Simulation summary

- Zr2CN (space group Fmmm, #69): DFT-PBEsol volume 12 Å³ per atom
- LuTiGe (space group P4/nmm, #129): DFT-r2SCAN density of states within about 0.2 eV of the Fermi level 0.717 states/eV per atom
- epsilon-Ag3Sn (space group Pmmn), +1.6% biaxial strain in the (001) plane: DFT-PBEsol volume 18 Å³ per atom; vs lab value: unstrained Ag3Sn (Pmmn): volume = 18.49 Å³/atom (diffraction)
- ordered W0.25Mo0.75S2 (space group Pmm2, #25): DFT (LDA) hole mass (harmonic mean over directions) 0.757 m_e
- alpha-lithium nitride, +2% equibiaxial strain in (0001): DFT-PBEsol (remark: without LO-TO splitting) highest zone-center phonon 691 cm⁻¹
- wurtzite MgO (space group P63mc), -0.8% uniaxial strain along [11-20]: DFT-PBEsol lowest optical phonon at the zone centre (negative if imaginary) 187.2 cm⁻¹, mean electronic relative permittivity 3.008; vs lab value: unstrained MgO (phase not stated): electronic permittivity = 2.95 (square of refractive index, labelled sodium D line)
- Mg2ZnO3 (space group Pmmm, #47): HSE06@PBE theoretical band gap 4.3 eV
- NbW2 (space group P-3m1, #164): revPBE volume 17 Å³ per atom
- Mg3Ag2S4 (space group P-43m, #215): DFT-PBEsol electron effective mass 0.14 electron masses
- HfSnO4 (space group P-4m2, #115): PBEsol+U theoretical smallest direct gap 2.003 eV
- TaSSe (space group P6_3mc, #186): PBE+D3(BJ) bulk modulus 55 GPa
- LaLuAl2O6 (space group Imm2), -1.5% biaxial strain in the (100) plane, other dimensions held: DFT-PBEsol electron effective mass 0.79 electron masses